HSE06+D3(BJ) run on C14H16Ag2N6O8 in P-1, at 4 GPa finished: average volume per atom = 8.6 Å^3/atom; vs lab value: C14H16Ag2N6O8 (P-1) at ambient pressure: volume = 9.93 Å³/atom (173 K, diffraction)
GGA-PBEsol run on InHgAgTe3 in No. 8, ordered Cm structure with 57% unlike-atom pairs finished: average volume per atom = 33.6 Å^3/atom
HSE06+D3 run on HgS in No. 62 finished: average volume per atom = 26.1 Å^3/atom; vs lab value: HgS (F-43m): volume = 25.05 Å³/atom (diffraction)
GFN1-xTB (tight binding) run on Ti3NbC2N2 in R3m, -1.5% uniaxial strain along [11-20] finished: average volume per atom = 8.9 Å^3/atom